First-principles data

formula & symmetry & method & remark & E_f [eV/atom] & expt. \\
\hline
orthorhombic platinum monogermanide & - & PBEsol & - & -0.51 & formation enthalpy -91 kJ/mol (by direct synthesis calorimetry) \\
tetragonal scheelite BiVO4 & I41/a & LDA & doubtful: it includes the strain energy of another functional's geometry & -2.13 & - \\
TaNbTeSe₇ & No. 1 & r²SCAN & - & -0.54 & - \\
Zr₂TiN₃ & No. 71 & MACE-MPA-0 (machine-learned potential) & - & -1.70 & - \\
TiMnSi₂ & No. 31 & PBEsol & - & -0.59 & - \\
Mg4S3Te & Amm2 & MACE-MPA-0 (machine-learned potential) & - & -1.23 & - \\
GaAl₄P₃As₂ & No. 44 & rSCAN & doubtful: it includes the strain energy of another functional's geometry & -0.67 & - \\
SnGe₃Te₄ & No. 221 & PBEsol & - & -0.11 & - \\
ZrSc3B2C4 & Amm2 & PET-OMAD-S (machine-learned potential) & - & -0.66 & - \\
B2 MgAu & No. 221 & LDA & doubtful: it includes the strain energy of another functional's geometry & -0.63 & - \\
TiNbSi₄ & No. 22 & revPBE & doubtful: it includes the strain energy of another functional's geometry & -0.52 & - \\
CdHgSTe & R3m & LDA & doubtful: it includes the strain energy of another functional's geometry & -0.27 & - \\
CrWB₂ & No. 38 & LDA & - & -0.48 & - \\
Ga₂Al₂SiO₈ & No. 12 & MACE-MPA-0 (machine-learned potential) & - & -2.63 & - \\
Nb₂As₃P & No. 8 & PET-OMAD-S (machine-learned potential) & - & -0.62 & - \\
Ti2CN & P4/mmm & PBEsol & - & -1.48 & - \\
La₂TaSbO₈ & No. 8 & SevenNet-0 (machine-learned potential) & - & -2.85 & - \\
In₂GaAl₂As₅ & No. 8 & PBEsol & - & -0.31 & - \\
ScGa₂Al₃N₆ & No. 12 & PBE & doubtful: it includes the strain energy of another functional's geometry & -0.85 & - \\
Ge₂BiSb₃Se₈ & No. 8 & PW91 & doubtful: it includes the strain energy of another functional's geometry & -0.20 & - \\
Nb₂MoWS₄Se₄ & No. 6 & SCAN & doubtful: it includes the strain energy of another functional's geometry & -0.87 & - \\
LiAgFeNi3O8 & R3m & PBEsol & - & -1.01 & - \\
TaNb₃N₄Br₄ & No. 156 & PBE+D3(BJ) & - & -0.56 & - \\
MgCd₂Hg₃S₆ & No. 8 & PBEsol+D3(BJ) & doubtful: it includes the strain energy of another functional's geometry & -0.59 & - \\
MnP-type WP & Pnma & PBEsol & - & -0.47 & - \\
Mn₂SiGe & No. 4 & PBE & - & -0.27 & - \\
Na₄Zn₃HgAs₄ & No. 121 & PBEsol & - & -0.34 & - \\
Pb₈TeSSe₆ & No. 10 & PBEsol & doubtful: it relaxed to a cell whose proportions differ from the given one's by over 8% & -0.51 & - \\
Hf₂ZrTiSe₈ & No. 164 & r²SCAN & doubtful: it includes the strain energy of another functional's geometry & -1.49 & - \\
ZrCuSiAs & No. 129 & LDA & - & -0.70 & - \\
calcium chromate (CaCrO₄) & No. 141 & r²SCAN & - & -2.47 & formation enthalpy -1379.1 kJ/mol (single crystal, 298 K) \\
InScO₃ & No. 12 & PBE & doubtful: it includes the strain energy of another functional's geometry & -2.48 & - \\